Simulation summary

Hf3Ta2WN6 (space group P3m1) (-1.5% uniaxial strain along [11-20]) was studied in r2SCAN, where its length of lattice vector a equals 3.005 angstrom, its unit cell dimension c equals 16.85 angstrom, its density equals 14.83 g cm⁻³, its average nearest-neighbour interatomic distance equals 2.188 angstrom, its shortest N nearest-neighbour distance equals 2.157 angstrom and its longest N bond length in the first coordination shell equals 2.345 angstrom.
CoPt3Ni2Si3 (space group Imm2) was studied in r2SCAN, where its length of lattice vector a equals 2.872 angstrom, its unit-cell parameter b equals 4.259 angstrom, its unit cell dimension c equals 19.69 angstrom, its density equals 11.66 g cm⁻³, its average nearest-neighbour interatomic distance equals 2.341 angstrom and its shortest Ni nearest-neighbour distance equals 2.236 angstrom.
the Y-Ru compound YRu (space group Pm$\bar{3}$m) (-0.75% [111] uniaxial strain) was studied in r2SCAN, where its length of lattice vector a equals 3.390 angstrom, its density equals 8.096 g cm⁻³, its average nearest-neighbour interatomic distance equals 2.916 angstrom, its shortest Y nearest-neighbour distance equals 2.916 angstrom, its longest Y bond length in the first coordination shell equals 2.943 angstrom and its average transverse strain equals 0.282 %.
In the lab, NiRe2O8 (P-3) shows a = 5.67 Å (powder, X-ray diffraction). Within rev-vdW-DF2, NiRe$_{2}$O$_{8}$ (nickel rhenium oxide) (space group P$\bar{3}$) (magnetic configuration: parallel) is found to have a length of lattice vector a of 5.682 angstrom, a unit cell dimension c of 6.079 angstrom, a density of 5.462 g cm⁻³ and an average nearest-neighbour interatomic distance of 1.772 angstrom.
Within r2SCAN, the La-Ru-Ga compound La$_{3}$RuGa (space group Fmmm) is found to have a length of lattice vector a of 6.756 angstrom, a unit-cell parameter b of 9.567 angstrom, a unit cell dimension c of 16.34 angstrom, a density of 7.387 g cm⁻³ and an average nearest-neighbour interatomic distance of 2.929 angstrom.
In4NPBi2 (space group P3m1) was studied in PBEsol, where its length of lattice vector a equals 3.672 angstrom, its unit cell dimension c equals 17.74 angstrom, its density equals 7.392 g cm⁻³, its average nearest-neighbour interatomic distance equals 2.589 angstrom, its shortest In nearest-neighbour distance equals 2.160 angstrom and its longest In bond length in the first coordination shell equals 3.672 angstrom.
the Ag-Li compound Ag$_{5}$Li$_{3}$ (space group P4/mmm) (under biaxial strain of -1% in the (110) plane) was studied in r2SCAN, where its length of lattice vector a equals 2.893 angstrom, its unit cell dimension c equals 16.56 angstrom, its density equals 6.710 g cm⁻³, its average nearest-neighbour interatomic distance equals 2.814 angstrom, its shortest Ag nearest-neighbour distance equals 2.738 angstrom and its longest Ag bond length in the first coordination shell equals 2.926 angstrom.
Within HSE06, In$_{4}$Al$_{2}$P$_{5}$As (space group P3m1) is found to have a length of lattice vector a of 4.090 angstrom, a unit cell dimension c of 20.10 angstrom, a density of 4.237 g cm⁻³, an average nearest-neighbour interatomic distance of 2.475 angstrom, a shortest In nearest-neighbour distance of 2.526 angstrom and a longest In bond length in the first coordination shell of 2.569 angstrom.